body-centered cubic Nb (under 8 GPa) was studied in DFT (PBEsol), where its a equals 3.224 Å, its calculated density equals 9.207 g/cc, its average distance from each atom to its closest neighbor equals 2.792 Å, its smallest first-neighbour distance of niobium equals 2.792 Å, its longest Nb bond length in the first coordination shell equals 2.792 Å and its ΔV/V_0 equals -3.870 %. In experiments on Nb (bcc, Im-3m) at ambient pressure, a = 3.301 Å (298 K) and the density is 8.58 g/cm³ (293 K, X-ray diffraction).

PtNi3 (R-3m) was studied in DFT (PBEsol), where its magnetization M equals 0.57 μB/atom. Measurements on Ni0.75Pt0.25 (alloy) find a saturation moment per atom of 0.44 μB.

PdPt (P-3m1) was studied in vdW-DF2, where its electronic density of states near the Fermi level (within about 0.2 eV) equals 2.034 states/eV per atom and its average electron speed at the Fermi level equals 2.713 10⁵ m/s.

Within DFT (r2SCAN), CoPt (Pm-3m) is found to have an electronic density of states near the Fermi level (within about 0.2 eV) of 0.769 states/eV per atom, an average electron speed at the Fermi level of 4.567 10⁵ m/s, a spin polarization ratio near the Fermi energy of -77.22 % and a maximum spin magnetic moment on a single atom of 2.200 μ_B. In the lab, CoPt (P4/mmm) shows an ordered moment of 1.7 μB (powder, for Co, neutron diffraction).